t-HfO2 (at 12 GPa) was studied in GW (G₀W₀@PBE), where its calculated min. direct gap equals 6.418 eV. When HfO2 (phase not stated) at ambient pressure is measured, the smallest direct gap is 5.9 eV.

Within GGA-PBEsol, monoclinic Li2CoGeO4 (P2/m, no. 10) is found to have a cell length a of 5.075 Å, a b lattice parameter of 2.858 Å, a unit-cell parameter c of 5.189 Å, a D_calc of 4.936 g/cm³, an avg. NN distance r_NN of 1.974 Å and a β (conventional cell) of 110.6 °.

orthorhombic Sr2BiTaO6 (Pmm2, no. 25) (at 2 GPa) was studied in r²SCAN (remark: doubtful), where its electron band mass equals 2.89 m_e.

Within GGA-PBEsol, La2Pd2Pb (P4/mbm) (remark: without LO-TO splitting) is found to have a highest phonon wavenumber at q = 0 (without LO–TO splitting) of 149 cm-1.

Within r2SCAN+D3(BJ), trigonal W2Mo2S5Se3 (P3m1, no. 156) (+3.6% biaxial strain in the (0001) plane) is found to have a cell length a of 3.331 Å, a unit-cell parameter c of 24.90 Å, a D_calc of 6.640 g/cm³, an avg. NN distance r_NN of 2.462 Å, a d_min(S–first shell) of 2.432 Å and a longest S bond length in the first coordination shell of 2.443 Å.

Within vdW-DF-cx, trigonal MoSnS3Se (P3m1, no. 156) (remark: doubtful: it includes the strain energy of another functional's geometry) is found to have a ΔH_f of -0.49 eV atom⁻¹.

Within r²SCAN, SrRh2 (Fd-3m) (remark: without LO-TO splitting) is found to have a highest phonon wavenumber at q = 0 (without LO–TO splitting) of 214 cm-1.

Within SevenNet-l3i5+D3(BJ) (machine-learned potential), orthorhombic ordered Zr0.25Hf0.75O2 (C222, no. 21) (remark: without LO-TO splitting) is found to have a highest phonon wavenumber at q = 0 (without LO–TO splitting) of 797 cm-1.

Within r²SCAN, monoclinic FeGeO3 (C2/c, no. 15) (+3% biaxial strain in the (001) plane) is found to have a largest local magnetic moment (spin contribution) of 3.400 Bohr magnetons.

monoclinic Mg3Zn2Cd3S8 (Pm, no. 6) was studied in LDA, where its directional harmonic mean hole mass ⟨1/m_h*⟩⁻¹ equals 0.474 m_e.

Within GGA-PBEsol, cubic Cu8O2SeS (F-43m, no. 216) (-3% biaxial strain in the (001) plane, other dimensions held) is found to have an avg. NN distance r_NN of 1.854 Å, a d_min(O–first shell) of 1.777 Å and a longest O bond length in the first coordination shell of 1.828 Å.

Within GGA-PBEsol, tetragonal InGa2P3 (I-4m2, no. 119) (-1.2% uniaxial strain along [100]) is found to have a V/N of 21.6 Å^3/atom.

hexagonal Y4P2Se3 (P-6m2, no. 187) was studied in LDA, where its ΔH_f equals -1.41 eV atom⁻¹.

Within GGA-PBEsol, a 2D form of Sn3V2O8 (+3.6% biaxial strain in its plane) is found to have an electron band mass of 1.47 m_e.

Ba2Ti2Fe2As4O (I4/mmm) (+4.5% shear strain between [001] and [110]) was studied in PET-MAD-S 1.6 (machine-learned potential), where its ΔE vs. the undeformed cell equals 4.536 meV per atom and its shear stress τ equals 1.642 GPa.

Within revPBE, tetragonal WAs (I4_1md, no. 109) is found to have a D(E) averaged from about 0.2 eV below to about 0.2 eV above E_F of 0.611 states/eV per atom and an average v_F of 4.209 10⁵ m/s.

Within r²SCAN, a sheet of WMoS4 is found to have an E_vac − E_VBM of 6.04 eV.

Within GGA-PBE, tetragonal CsLiCoF4 (P4/mmm, no. 123) (at 3 GPa) is found to have a largest local magnetic moment (spin contribution) of 2.414 Bohr magnetons.

K3BrI2 (P-3m1) was studied in MACE-MPA-0 (machine-learned potential), where its V/N equals 43.3 Å^3/atom.

orthorhombic Fe2CoNiB2 (Fmm2, no. 42) (+2.25% biaxial strain in the (001) plane) was studied in LDA, where its D(E) averaged from about 0.2 eV below to about 0.2 eV above E_F equals 1.097 states/eV per atom, its near-E_F spin polarization equals -34.65 %, its largest local magnetic moment (spin contribution) equals 1.456 Bohr magnetons and its average in-plane normal stress (+ tensile, − compressive) equals 8.496 GPa.

Within PET-OMAD-S (machine-learned potential), orthorhombic TiSi2O6 (C222, no. 21) (-3% biaxial strain in the (001) plane, other dimensions held) is found to have a ΔE vs. the undeformed cell of 19.14 meV per atom and an average in-plane normal stress (+ tensile, − compressive) of -6.748 GPa.

Pd6GeSi2 (P-62m) (+3% biaxial strain in the (0001) plane) was studied in r²SCAN, where its D(E) averaged from about 0.2 eV below to about 0.2 eV above E_F equals 0.200 states/eV per atom and its average in-plane normal stress (+ tensile, − compressive) equals 2.753 GPa.

Within GGA-PBEsol, Ti2NbVS8 (Pmmm) is found to have a total magnetic moment per atom of 0.03 μB per atom.

rutile GeO2 was studied in PW91, where its V/N equals 10.0 Å^3/atom. Experiment gives it a volume of 9.22 Å³/atom (diffraction).